compound  symmetry  system  theory  remark  result  experiment
PtMgBaGe2  I-4m2, #119  -  PET-OMat-S (machine-learned potential)  -  bulk modulus 61 GPa  -
AgZn2Lu3Li3  P-62m, #189  -  PBEsol  -  transverse speed of sound in a polycrystal 1.544 km/s; elastic Debye temperature 191.4 K  -
Mg4LaGa3  P4/mmm  -  HISS  -  density of states within about 0.2 eV of the Fermi level 0.294 states/eV per atom  -
Pd2Ga3  P-3m1  -  PBEsol  -  formation energy -0.56 eV/atom  -
NbZrAs  I4/mmm, #139  +0.8% biaxial strain in the (001) plane  r2SCAN  -  volume 18.7 Å³/atom  -
ScCu2Ga3  P6/mmm  -  r2SCAN  -  lowest optical phonon at the zone centre (negative if imaginary) -33.73 cm⁻¹  -
Cd4Hg2S4TeSe  P1  +1.5% biaxial strain in the (001) plane  LDA  doubtful: the gap is so narrow that the bands may be crossed or inverted  calculated smallest direct gap 0.025 eV  -
B2S3  Cmc2_1, #36  -0.5% uniaxial strain along [100]  PBEsol  -  volume 13.9 Å³/atom  unstrained B2S3 (P21/c): volume 20.04 Å³/atom (diffraction)